When tetragonal Mn2VGe (I4/mmm) is calculated with r²SCAN, the theoretical density is 6.90 g cm⁻³, the decomposition energy ΔEd (compound minus competing phases) is 0 meV per atom, the energy of cohesion is 4.00 eV atom⁻¹ and the DOS(EF) is 0.49 per eV per atom.
When monoclinic Na3InZrSiO4(PO4)2 (Cc) is calculated with r²SCAN, the formation energy from the elements is -2.65 eV atom⁻¹.
When tetragonal La2Mn2O3Se2 (I4/mmm) is calculated with r²SCAN, the theoretical density is 6.09 g cm⁻³, the decomposition energy ΔEd (compound minus competing phases) is -5 meV per atom and the energy of cohesion is 5.64 eV atom⁻¹.
We ran r²SCAN on tetragonal ScIn3 (I4/mmm) and found that its mean atomic volume is 22.9 Å3/atom. As measured, ScIn3 (Pm-3m) has a volume of 22.18 Å³/atom (diffraction).